trigonal AlSc<sub>2</sub>N<sub>3</sub> (P-3m1, #164) by GGA-PBEsol -> harmonic average of the effective mass of holes over crystal directions 0.426 m0
lanarkite (Pb<sub>2</sub>SO<sub>5</sub>), -3% [010] uniaxial strain, lateral dimensions fixed by GGA-PBE (remark: doubtful) -> harmonic average of the effective mass of holes over crystal directions 2.234 m0
In2PAs (P-4m2), +0.75% biaxial strain in the (001) plane by PET-OMat-S (machine-learned potential) -> lowest zone-centre optic mode frequency (negative when imaginary) 59.82 1/cm
RbKMg2F6 (Fm-3m) by GGA-PBEsol -> calculated band gap 7.11 eV
MnFe2Co3Ni6 (Pmm2), on the lattice of MnFe2Pt3Ni6 by GGA-PBE -> calculated band gap 0.00 eV
rhombohedral strontium nitride fluoride (Sr<sub>2</sub>NF) (R-3m, #166) by PET-MAD-S 1.6 (machine-learned potential) -> stiffness matrix element C44 37.47 GPa, Voigt-Reuss-Hill Poisson ratio ν<sub>VRH</sub> 0.208, polycrystalline longitudinal elastic wave velocity v<sub>l</sub> 4.981 km s⁻¹, S-wave velocity of the polycrystalline material 3.022 km s⁻¹, Θ<sub>D</sub> (elastic) 372.3 K
Ru$_2$PtCoSi$_4$ (Pm, no. 6) by GGA-PBE -> electronic density of states near the Fermi level (within about 0.2 eV) 0.364 states/eV per atom, spin polarization P close to the Fermi level -22.31 %, largest local spin magnetic moment μ<sub>spin</sub> 0.407 μ_B
aluminum antimonide (AlSb) by GGA-PBEsol (remark: without LO-TO splitting) -> highest Γ-point phonon frequency 312 1/cm; vs measured: highest zone-centre phonon = 319 cm⁻¹ (infrared reststrahlen reflectivity)
trigonal InB<sub>2</sub>AlN<sub>4</sub> (P3m1, #156) by GGA-PBEsol (remark: doubtful) -> low-frequency dielectric constant 14.3
germanium (Ge) by GGA-PBE -> V/N 23.8 Å^3/atom; vs measured: volume = 22.63 Å³/atom (diffraction)
PtAgCuAl (Pmmm), +1% biaxial strain in the (001) plane by EAM (force field) (remark: doubtful: it relaxed to a cell whose proportions differ from the given one's by over 8%) -> V/N 14.7 Å^3/atom
β-diindium triselenide (R-3m, #166) by PBE+D3(BJ) -> V/N 24.9 Å^3/atom; vs measured: volume = 27.85 Å³/atom (diffraction)
hexagonal cobalt arsenide (CoAs) (P6<sub>3</sub>/mmc, #194) by GGA-PBE -> product of resistivity and electron mean free path along the c direction 10.06 10⁻¹⁶ Ω m²
cubic GaRuFe<sub>2</sub> (Fm-3m, #225) by SevenNet-l3i5 (machine-learned potential) -> V/N 13.1 Å^3/atom
MoGeSi (P4/mmm), +0.75% biaxial strain in the (001) plane by MACE-MPA-0 (machine-learned potential) -> V/N 14.7 Å^3/atom
monoclinic Cu<sub>2</sub>NCl (C2, #5), in the unit cell of Cu<sub>2</sub>NBr by GGA-PBEsol (remark: doubtful) -> electronic density of states near the Fermi level (within about 0.2 eV) 0.270 states/eV per atom
orthorhombic Zn<sub>2</sub>CaNSb (Pmmm, #47), at a pressure of 4.5 GPa by revTPSS -> electronic density of states near the Fermi level (within about 0.2 eV) 0.273 states/eV per atom
orthorhombic In<sub>3</sub>Sb (Pmm2, #25) by PET-OMAD-S (machine-learned potential) (remark: doubtful: it relaxed to a cell whose proportions differ from the given one's by over 8%) -> V/N 26.1 Å^3/atom
normal spinel magnesium indium oxide by GGA-PBEsol -> formation energy -1.97 eV atom⁻¹
cubic Ga<sub>4</sub>ZnCdO<sub>8</sub> (F-43m, #216), ε<sub>biax</sub> = -3.6% in the (110) plane by HSE06@PBE -> calculated smallest direct gap 3.615 eV
tetragonal Rb<sub>2</sub>Mg<sub>2</sub>SbBi (P4mm, #99), +2% strain applied along the [001] axis by PET-MAD-S 1.6 (machine-learned potential) -> lowest zone-centre optic mode frequency (negative when imaginary) 59.21 1/cm
Bi2RuAlO6 (P4/mmm), at 8 GPa by r²SCAN -> electronic density of states near the Fermi level (within about 0.2 eV) 0.202 states/eV per atom, spin polarization P close to the Fermi level -63.15 %, largest local spin magnetic moment μ<sub>spin</sub> 0.689 μ_B
monoclinic SbNiS<sub>3</sub> (C2/m, #12), at a pressure of 3 GPa by r2SCAN+rVV10 -> V/N 18.5 Å^3/atom
tetragonal NiCo<sub>2</sub>Fe (P4/mmm, #123) by GGA-PBE -> calculated band gap 0.00 eV
tetragonal CdTi (P4/nmm, #129) by r²SCAN -> V/N 18.8 Å^3/atom; vs measured: volume = 18.88 Å³/atom (diffraction)
TiSnF8, sheet by GGA-PBE -> electron affinity 6.81 eV
tetragonal SnPbSeTe (P4/mmm, #123), ε<sub>biax</sub> = -3% in the (001) plane by LDA -> V/N 27.4 Å^3/atom
SiC (P63/mmc) by GGA-PBE -> electronic density of states near the Fermi level (within about 0.2 eV) 0.122 states/eV per atom, ΔE relative to the WZ phase 781.2 meV/atom
tetragonal Nb<sub>3</sub>Ta<sub>3</sub>CN<sub>5</sub> (P4mm, #99) by r²SCAN -> V/N 10.9 Å^3/atom
TiYAl2O6 (P4/mmm) by SevenNet-l3i5 (machine-learned potential) -> V/N 9.8 Å^3/atom
trigonal Cd<sub>4</sub>SSe<sub>2</sub>Te (P3m1, #156), ε<sub>biax</sub> = +1% in the (0001) plane by GGA-PBEsol -> lowest zone-centre optic mode frequency (negative when imaginary) 22.77 1/cm
tetragonal RuTiBa<sub>2</sub>O<sub>6</sub> (P4/mmm, #123) by GGA-PBEsol -> magnetic moment 0.03 μB/atom